C4S6 (P21/c): calculated and measured properties

Volume
- calculated, SevenNet-0+D3(BJ) (machine-learned potential): 17.65 Å³/atom
- calculated, rVV10: 19.1 Å³/atom
- calculated, HSE06+D3(BJ): 18.69 Å³/atom
- calculated, r2SCAN+D3(BJ): 19.14 Å³/atom
- calculated, r2SCAN+D4: 19.29 Å³/atom
- calculated, HSE06+D3: 20.62 Å³/atom
- calculated, r2SCAN+rVV10: 18.98 Å³/atom
- calculated, DFT (LDA): 16.91 Å³/atom
- measured: 19.62 Å³/atom (293 K, diffraction)
- measured: 19.03 Å³/atom (293 K, diffraction)